Simulation summary

Compound; Symmetry; Case; Functional; Remark; Result; experimental value
BaBi2Po7; #166; -; r²SCAN+rVV10; -; heat of formation -0.39 eV per atom; -
AlSCl; #62; -; HSE06; -; computed direct band gap 5.03 eV; -
BaSr2Br5Cl; #6; temperature: 300; r2SCAN; -; "r2SCAN BTE 4ph share of heat-carrying phonon scattering at T = 300 K 17 %; Λ at κ_cum/κ_L = 0.5 (r2SCAN phonon BTE, 300 K) 5.4 nm"; -
KBa2H2I3; #107; -; r2SCAN; -; volume 34.8 A^3/atom; -
B2 ScZn; -; -; r2SCAN; -; √⟨v_F²⟩ 4.69 10⁵ m/s; -
CsKO2; P63/mmc; -; r2SCAN; -; volume 21.8 A^3/atom; -
NaAgAl2Cl8; #82; -; r²SCAN+rVV10; -; total magnetic moment per atom 0.00 μB per atom; -
Y5C2I8; C2/m; -; r²SCAN+rVV10; -; heat of formation -1.36 eV per atom; -
Ba2ZnSb2; #72; -; r²SCAN+rVV10; -; total magnetic moment per atom 0.00 μB per atom; -
La2YAl; #63; -; r2SCAN; -; total magnetic moment per atom 0.00 μB per atom; -
Ba2LaSbO6; R-3; temperature: 300; Boltzmann equation in PET-MAD, on a structure that the potential relaxed and DFT didn't; -; "κ_C/(κ_P + κ_C) at 300 K (phonon BTE, ML potential) 27 %; relative weight of the four-phonon channel in the scattering of phonons that carry heat, from MLIP-based Boltzmann transport at 300 K 22 %; Λ_50 at 300 K (phonon BTE, MLIP) 1.8 nm"; -
B1 lithium hydride; -; -; BSE on r²SCAN; -; "linear dichroism at the Li 1s absorption edge 0.000 Mb; BSE core-exciton binding energy of the first Li K-edge peak 0.3 eV"; -
3R-copper(I) aluminate; -; -; r²SCAN+rVV10 with independent particles and HSE06's gap, where absorption reaches 1 per μm; by direct transitions alone, 0.45 eV above the indirect gap; optical absorption edge taken at α = 1 μm⁻¹ 3.97 eV; -
Ti3H4Se8; P-1; -; r²SCAN+D4; -; volume 22.0 A^3/atom; -
YScSe4; P4mm; -; optB86b-vdW; -; volume 21.4 A^3/atom; -
rubidium tetrathiotungstate; #62; -; HSE06; -; "computed direct band gap 2.82 eV; computed energy gap including spin-orbit interaction 2.82 eV"; -
HoCuSnCl6; R3; -; PBEsol; -; volume 26.9 A^3/atom; -
Na2PtH4; #139; -; r2SCAN; -; volume 12.8 A^3/atom; volume = 13.49 Å³/atom (diffraction)
MgCd3F6; R32; -; r²SCAN+rVV10; -; volume 15.6 A^3/atom; -
LaCuSi; #194; -; phonons alone in r²SCAN, at 300 K; -; electron mean free path λ at 300 K (r2SCAN) 9.2 nm; -
Tl2Au2ThTe4; C2/m; -; r²SCAN+rVV10; -; "D_calc 9.40 g cm⁻³; signed distance to the hull of all other phases (positive above) 15 meV/atom; cohesion energy 3.81 eV per atom"; -
BaBi7Te2; #166; -; r²SCAN+rVV10, from the optical spectrum; -; free-carrier plasma energy 2.51 eV; -
YSc2OsC4; #71; -; BEEF-vdW; -; heat of formation -0.34 eV per atom; -
K2NbO3(OH); #8; -; at 0 K, r²SCAN; -; "largest component of the clamped Pockels tensor 77.28 pm/V; n³r^S in the optimum orientation 573.1 pm/V; maximum ratio of clamped n³r to the dielectric constant in the field direction 15.87 pm/V"; -
MgNbPt; #216; -; r²SCAN, from the optical spectrum; -; free-carrier plasma energy 4.15 eV; -
holmium pyrogermanate; #92; -; HSE06; 4f levels left out; computed electronic band gap 5.78 eV; -
1T-silicon ditelluride; -; -; r²SCAN+D4; -; "majority-minus-minority spin polarisation of the current 0.0 %; √⟨v_F²⟩ 4.79 10⁵ m/s; ω_p,min over all directions 1.55 eV; ω_p (maximum over directions) 3.98 eV; resistivity–mean free path product 23.7 10⁻¹⁶ Ω m²; best-axis resistivity scaling figure of merit ρ_0 × λ 17.1 10⁻¹⁶ Ω m²"; -
Tl4ZnBr2Cl4; #31; -; r²SCAN+rVV10; -; "pressure coefficient of the mean refractive index 70.00 10⁻³ per GPa; maximum stress-optic coefficient 31.3 per TPa; largest longitudinal-mode acousto-optic figure of merit 177.01 10⁻¹⁵ s³/kg; largest Brillouin scattering figure of merit n⁷p²/ρv 984.3 10⁻⁹ m² s/kg"; -
Tl2PdCl6; #225; temperature: 600, doping: 21; r2SCAN; -; "electron conductivity effective mass at n = 10²¹ cm⁻³ and 600 K 1.02 m_0; n-type Fermi surface complexity factor N_v*K* (10²¹ cm⁻³, 600 K) 1.5; n-type PF_max (best axis, 600 K, τ = 10 fs) 22.4 μW/(cm K²); conductivity mass for p-type doping of 10²¹ cm⁻³ at 600 K 2.45 m_0; p-type Fermi surface complexity factor N_v*K* (10²¹ cm⁻³, 600 K) 4.4; peak thermoelectric power factor (PF) for holes along the most favourable axis at 600 K with a constant relaxation time of 10 fs 64.8 μW/(cm K²)"; -
ZrPo3Cl6; #3; -; HSE06+D3; -; computed electronic band gap 1.63 eV; -
AlGeS3; #148; -; r²SCAN+rVV10; -; "electron DOS mass 3.01 m_0; electron effective mass in the lightest direction 0.42 m_0; maximum directional electron effective mass 12.09 m_0; splitting between the lowest and next conduction bands at the conduction band minimum 0.35 eV; density of states effective mass of holes m_dh 3.44 m_0; lowest hole effective mass in any crystal direction 0.96 m_0"; -
Li3Sc(BO3)2; #5; -; PBEsol; -; volume 9.4 A^3/atom; Li3Sc(BO3)2 (P21/c): volume = 9.69 Å³/atom (293 K, diffraction)